DFT results

| formula | space group | case | observed | theory | remark | result |
|---|---|---|---|---|---|---|
| Sc4InAl2N7 | R3m, no. 160 | - | - | PBE | - | cell parameter a 3.144 angstrom; unit-cell parameter c 53.37 angstrom; volumetric mass density 4.869 g cm⁻³; avg. NN distance rNN 2.195 angstrom |
| BaGe4 | I4/mmm, no. 139 | - | - | PET-OMat-S (machine-learned potential) | - | heat of formation -0.3 eV atom⁻¹ |
| ordered GaSe0.5S0.5 | P-3m1, no. 164 | - | GaSe0.5S0.5 (alloy, layered hexagonal, P63/mmc): highest zone-centre phonon 340 cm⁻¹ (Raman spectroscopy) | PBE+D3(BJ) | without LO-TO splitting | top zone-centre optical mode 336 cm-1 |
| SrBaZr2O6 | P4/mmm, no. 123 | - | - | PBEsol | - | volume per atom 14 Å3/atom |
| ZrTi2Si2Ge | Cmmm, no. 65 | at 15 GPa | - | PBE | - | cell parameter a 3.664 angstrom; lattice constant b 4.270 angstrom; unit-cell parameter c 11.25 angstrom; volumetric mass density 5.958 g cm⁻³; avg. NN distance rNN 2.580 angstrom |
| BaSrMoWO8 | I-4, no. 82 | - | - | PBE | - | hole conductivity effective mass (directional harmonic mean) 2.776 mₑ |
| In2GaAlN4 | Cm, no. 8 | +1.5% uniaxial strain along [100] | - | GFN1-xTB (tight binding) | - | strain energy 0.904 meV per atom; longitudinal stress in uniaxial tension (+) or compression (−) 1.483 GPa |
| SnSe | P63mc | - | - | LDA | - | energy relative to the Pnma phase 173.5 meV per atom |
| ScBi2AlO6 | R3, no. 146 | on the lattice of ScBi2FeO6 | - | PBE | - | avg. NN distance rNN 2.048 angstrom; average nearest-neighbor distance at the 6-coordinate Al site 1.991 angstrom |
| Rh6B2Sn5 | P-62m | +1.6% uniaxial strain along [11-20] | - | PBE | - | near-Fermi-level density of states (DOS, window half-width ≈ 0.4 eV) 0.307 states/eV per atom |
| HfPtS4 | P2/m, no. 10 | - | - | PBE0@PBE | - | theoretical E_gap 1.8 eV |
| Pt3Zn3Sn2 | Pm, no. 6 | +1.2% shear strain between [010] and [100] | - | PBEsol | - | near-Fermi-level density of states (DOS, window half-width ≈ 0.2 eV) 0.323 states/eV per atom; strain energy 0.401 meV per atom; shear component of the stress tensor 0.637 GPa |
| 6H-barium titanate | - | +2% uniaxial strain along [0001], other dimensions held | - | PBE | - | hole conductivity effective mass (directional harmonic mean) 3.590 mₑ; longitudinal stress in uniaxial tension (+) or compression (−) 5.487 GPa |
| MoAg | Cmmm | - | - | TPSS | - | near-Fermi-level density of states (DOS, window half-width ≈ 0.2 eV) 0.724 states/eV per atom; mean Fermi velocity ⟨vF⟩ 5.467 10⁵ m/s |
| ScYTa2O8 | C2, no. 5 | - | - | MACE-MPA-0 (machine-learned potential) | - | minimum optical phonon frequency ω_min at the Γ point (imaginary modes negative) 97.27 cm-1 |
| Ba2Cu2PSb | P-6m2, no. 187 | +3% biaxial strain in the (0001) plane | - | PBEsol | - | strain energy 13.59 meV per atom; average in-plane stress (tensile positive) 2.843 GPa |
| Sr2CaMoO6 | Fm-3m, no. 225 | at 3 GPa | - | PBEsol | - | average electron effective mass 0.84 mₑ |
| B2 MgTl | Pm-3m, no. 221 | +1.5% biaxial strain in the (001) plane | - | PBEsol | doubtful | strain energy 2.055 meV per atom |
| Ta3VO10 | Pm, no. 6 | - | - | PBEsol | - | cell parameter a 3.879 angstrom; lattice constant b 3.790 angstrom; unit-cell parameter c 12.72 angstrom; volumetric mass density 6.696 g cm⁻³; avg. NN distance rNN 1.859 angstrom; β (conventional cell) 90.23 degrees |
| iridium monosilicide | Pm-3m, no. 221 | - | - | PW91 | - | near-Fermi-level density of states (DOS, window half-width ≈ 0.2 eV) 1.143 states/eV per atom; mean Fermi velocity ⟨vF⟩ 3.437 10⁵ m/s |
| MoSSe | - | sheet, +2% biaxial strain in its plane | - | SevenNet-0 (machine-learned potential) | without LO-TO splitting | top zone-centre optical mode 412 cm-1 |
| bismuth selenochloride | Pnma, no. 62 | - | - | PBE | - | cell parameter a 12.88 angstrom; lattice constant b 4.158 angstrom; unit-cell parameter c 7.804 angstrom; volumetric mass density 5.138 g cm⁻³; avg. NN distance rNN 2.861 angstrom; shortest Bi–X distance (X in the first shell) 2.817 angstrom |
| ordered W0.25Mo0.75N | Imm2, no. 44 | -3.6% uniaxial strain along [001] | - | PBE | - | near-Fermi-level density of states (DOS, window half-width ≈ 0.2 eV) 0.512 states/eV per atom |
| perovskite lanthanum lutetium oxide | - | - | optical gap 5.6 eV (at an unstated temperature, on a single crystal) | PBEsol | - | theoretical min. direct gap 4.382 eV |
| GaSBr | - | isolated sheet, -0.5% biaxial strain in its plane | - | PBEsol | - | E_vac − E_CBM 4.9 eV |
| ScInSiGeO7 | P1 | - | - | SevenNet-0 (machine-learned potential) | - | volume per atom 13 Å3/atom |
| 57R-silicon carbide | - | - | SiC (6H): band gap 3.03 eV (indirect; same value listed for 0 K and room temperature) | PBEsol | - | theoretical E_gap 1.7 eV |
| WMoSe4 | - | sheet, +0.8% uniaxial strain along a shortest lattice vector | - | HSE06@PBE | - | ionization energy 5.3 eV |
| Ta2W3MoN6 | Amm2, no. 38 | +4.5% uniaxial strain along [010], other dimensions held | - | PBE | - | near-Fermi-level density of states (DOS, window half-width ≈ 0.4 eV) 0.498 states/eV per atom; longitudinal stress in uniaxial tension (+) or compression (−) 24.31 GPa |
| Sc3InGa2N6 | C2/m, no. 12 | C2/m order with 40% unlike pairs | - | LAK | doubtful: it includes the strain energy of another functional's geometry | relative energy E_rel (reference: C2 ordering) -8.398 meV per atom |
| NaCl-type hafnium carbide | - | +1% uniaxial strain along [001] | - | PBE | - | theoretical E_gap 0.0 eV |
| TiZr3N4 | Cmmm | - | - | PET-OMat-S (machine-learned potential) | - | heat of formation -1.8 eV atom⁻¹ |